{"compound": "WSTe", "space_group": "P63mc", "system": "sheet, 4 layers", "method": "optB88-vdW", "cleaving energy [J/m^2]": 0.63}
{"compound": "K2GeF6", "space_group": "Fm-3m", "system": "(110) surface, 8.7 Å film", "method": "r²SCAN", "ionization energy [eV]": 9.05}
{"compound": "IrMn2", "system": "thin film exposing the (010) face, around 7 angstroms thick, outermost iridium swapped out for ruthenium", "method": "GGA-PBEsol", "remark": "doubtful", "average distance from each atom to its closest neighbor [Å]": 2.416, "vertical height h between the lowest and highest atoms [Å]": 5.816, "distance from a substituent to the closest unsubstituted atom of the slab [Å]": 2.429}
{"compound": "orthorhombic AgBa2Sr", "space_group": "Pnma", "system": "(010) face, 16.6 Å thick film", "method": "BLYP", "remark": "doubtful: it includes the strain energy of another functional's geometry", "surface energy [J/m^2]": 0.46}
{"compound": "tetragonal Ni8Sb", "space_group": "I4/mmm", "system": "neutral Ni-site vacancy (next to 11 Ni and 1 Sb), calculated in a cell of 27 atoms", "method": "r²SCAN", "average outward displacement of the defect's nearest neighbors [Å]": -0.029, "greatest distance moved by any host atom [Å]": 0.182}
{"compound": "orthorhombic PdV4", "space_group": "Fmmm", "system": "(100) face, 9.2 Å thick film", "method": "HSE", "density of electronic states g(E) within roughly 0.2 eV on either side of the Fermi level [states/eV per atom]": 0.770}
{"compound": "orthorhombic BaGaIn2", "space_group": "Amm2", "system": "(010) face, 10.1 Å thick film", "method": "r2SCAN+SOC", "remark": "doubtful: it includes the strain energy of another functional's geometry", "surface energy [J/m^2]": 0.48}
{"compound": "monoclinic IrNiY2", "space_group": "P21/m", "method": "HSE", "theoretical bandgap [eV]": 0.00}
{"compound": "α-Co2Si", "system": "substitutional Au impurity at the Co site (site 2 of 2), site fraction 1/16", "method": "OFR2", "density of electronic states g(E) within roughly 0.4 eV on either side of the Fermi level [states/eV per atom]": 0.730, "spin polarization P close to the Fermi level [%]": -19.09, "total spin magnetic moment of the cell [Bohr magnetons]": 9.33, "largest atomic spin magnetic moment [Bohr magnetons]": 0.941}
{"compound": "tetragonal Al3MgRu2", "space_group": "P4/mmm", "system": "(110) face, 8.7 Å thick film", "method": "SevenNet-l3i5 (machine-learned potential)", "surface energy [J/m^2]": 1.59}
{"compound": "tetragonal Cu3In4Mn", "space_group": "I4/mmm", "method": "SevenNet-0 (machine-learned potential)", "ΔE_f [eV/atom]": 0.13}
{"compound": "orthorhombic AsBa2Li4P3", "space_group": "Amm2", "method": "LDA", "mean atomic volume [A^3/atom]": 19.2}
{"compound": "orthorhombic AuCu3Ni5", "space_group": "Imm2", "method": "EAM (force field)", "mean atomic volume [A^3/atom]": 11.8}
{"compound": "tetragonal LaPt2SiZn", "space_group": "P4/nmm", "method": "r²SCAN", "ΔE_f [eV/atom]": -1.05}
{"compound": "orthorhombic AuInPd3", "space_group": "Cmcm", "system": "(100) face, 6.9 Å thick film", "method": "r²SCAN", "surface energy [J/m^2]": 1.24}
{"compound": "MgNiAu6", "space_group": "P4/mmm", "system": "neutral Au-on-Ni antisite, 32-atom cell", "method": "r²SCAN", "density of electronic states g(E) within roughly 0.4 eV on either side of the Fermi level [states/eV per atom]": 0.394}
{"compound": "monoclinic GeLaO5Sc", "space_group": "C2/c", "system": "substitutional S impurity at the O site (site 1 of 3), doped with 5% sulfur", "method": "GW (G₀W₀@r2SCAN)", "theoretical largest spacing between adjacent energy levels near the Fermi level [eV]": 4.835, "theoretical ε(lowest unoccupied) − ε(highest occupied) [eV]": 4.835}
{"compound": "V3Te", "space_group": "Pm-3n", "method": "HSE", "theoretical bandgap [eV]": 0.00}
{"compound": "tetragonal Cu6NbTe8W", "space_group": "P-4m2", "method": "r²SCAN", "a [Å]": 8.366, "c [Å]": 5.952}
{"compound": "orthorhombic AgCa2Ga5", "space_group": "Cmcm", "method": "r²SCAN", "remark": "without LO-TO splitting", "maximum zone-center phonon frequency (no LO-TO splitting) [cm-1]": 231}
{"compound": "orthorhombic GaO3V", "space_group": "Cmcm", "method": "optB88-vdW", "remark": "not the ground state", "largest atomic spin magnetic moment [Bohr magnetons]": 1.874}
{"compound": "monoclinic Se4SnZr", "space_group": "C2/m", "system": "two-dimensional crystal, 1 ML", "method": "r2SCAN+D3(BJ)", "ΔE_f [eV/atom]": -0.87}
{"compound": "tetragonal C2Hf3N4Ti3", "space_group": "P4mm", "system": "substitutional Se impurity at the N site (site 3 of 4), site fraction 1/16", "method": "r²SCAN", "a [Å]": 3.148, "c [Å]": 13.60, "avg. dopant–NN distance (6 neighbors) [Å]": 2.497, "relative variation of the volume per atom [%]": 2.979}
{"compound": "Ir7Rh2", "space_group": "P-31m", "system": "(0001) surface, 13.2 Å film", "method": "r²SCAN", "density of electronic states g(E) within roughly 0.2 eV on either side of the Fermi level [states/eV per atom]": 1.145}
{"compound": "Ca6S5", "space_group": "C2/m", "system": "neutral S vacancy (site 3 of 3), 33-atom cell, S-rich", "method": "PBEsol+D3(BJ)", "remark": "doubtful: it includes the strain energy of another functional's geometry", "formation energy E_f [eV]": 5.48}
{"compound": "monoclinic In5Pt11", "space_group": "P2/m", "system": "neutral Pt-site vacancy (site 1 of 7), calculated in a cell of 32 atoms", "method": "SOGGA11", "density of electronic states g(E) within roughly 0.4 eV on either side of the Fermi level [states/eV per atom]": 0.425}
{"compound": "orthorhombic AuCu2Zn", "space_group": "Pmmm", "system": "(110) face, 13.1 Å thick film", "method": "r²SCAN", "average distance from each atom to its closest neighbor [Å]": 2.588, "slab thickness d between the centres of the outermost atoms [Å]": 11.17, "minimum interatomic distance [Å]": 2.551}
{"compound": "TaNbNi2Si4", "space_group": "P4mm", "method": "HSE", "density of electronic states g(E) within roughly 0.4 eV on either side of the Fermi level [states/eV per atom]": 0.253, "spin polarization P close to the Fermi level [%]": -29.64, "largest atomic spin magnetic moment [Bohr magnetons]": 0.541}
{"compound": "trigonal N2SbU2", "space_group": "P-3m1", "method": "MACE-MPA-0 (machine-learned potential)", "mean atomic volume [A^3/atom]": 18.7, "expt.": "N2SbU2 (I4/mmm): volume 18.70 Å³/atom (diffraction)"}
{"compound": "cubic Cr5V3", "space_group": "Im-3m", "method": "r²SCAN", "density of electronic states g(E) within roughly 0.4 eV on either side of the Fermi level [states/eV per atom]": 0.764}
{"compound": "Cu4Zn4Al", "space_group": "I4/mmm", "system": "(110) surface, 11.0 Å film", "method": "MS-PBEl", "remark": "doubtful: it includes the strain energy of another functional's geometry", "surface energy [J/m^2]": 1.35}
{"compound": "orthorhombic Rh2Ti", "space_group": "Pnma", "system": "(100) face, 10.5 Å thick film", "method": "optB86b-vdW", "density of electronic states g(E) within roughly 0.2 eV on either side of the Fermi level [states/eV per atom]": 0.801}